First-principles data

compound, symmetry, theory, result, measured
CrB-type CoTh, -, DFT-r2SCAN, crystal density 11.83 g/cm3; formation energy with respect to competing phases -56 meV atom⁻¹; cohesion energy 5.50 eV/atom; total DOS at the Fermi energy 0.65 per eV per atom, -
trigonal Rh2Mg2Li5As3, "P3m1, no. 156", DFT-PBE, net magnetization 0.00 μB per atom, -
Zr6CuPb, Fm-3m, DFT-r2SCAN, heat of formation -0.11 eV/atom, -
BeMnSiO4, Pc, DFT-PBE, maximum atomic magnetic moment μ_max 4.00 μ_B; saturation magnetic polarisation J_s 0.00 T; energy of the lowest non-ferromagnetic order relative to the ferromagnetic state -17 meV per magnetic atom, -
layered MnLi2O3, -, DFT-PBE, crystal density 3.83 g/cm3; formation energy with respect to competing phases -58 meV atom⁻¹; cohesion energy 4.75 eV/atom, density = 3.9 g/cm³ (monoclinic)
hexagonal SbCl5, "P63/mmc, no. 194", r2SCAN+D4, atomic volume 31.4 Å3/atom, volume = 31.50 Å³/atom (diffraction)
triclinic Hf5Ca2O12, "P1, no. 1", DFT-PBE, formation energy with respect to competing phases 20 meV atom⁻¹; cohesion energy 7.24 eV/atom, -
orthorhombic NiNbB2, "Pnma, no. 62", DFT-PBE, heat of formation -0.64 eV/atom, -
monoclinic CoCl2·2H2O, "C2/m, no. 12", r2SCAN+U+rVV10, crystal density 2.59 g/cm3; formation energy with respect to competing phases -6 meV atom⁻¹, "density = 2.477 g/cm³ (298 K, specific gravity 25/25 C)"
orthorhombic PbS, "Cmcm, no. 63", DFT-r2SCAN, atomic volume 26.7 Å3/atom, "PbS (Fm-3m): volume = 25.91 Å³/atom (150 K, diffraction)"
FeNiB, Fmmm, DFT-r2SCAN, maximum atomic magnetic moment μ_max 2.33 μ_B; saturation magnetic polarisation J_s 1.10 T; absolute value of the spin polarization at E_F 50 %; energy of the lowest non-ferromagnetic order relative to the ferromagnetic state 56 meV per magnetic atom, -
B2 NiSi, "Pm-3m, no. 221", DFT-PBE, net magnetization 0.00 μB per atom, -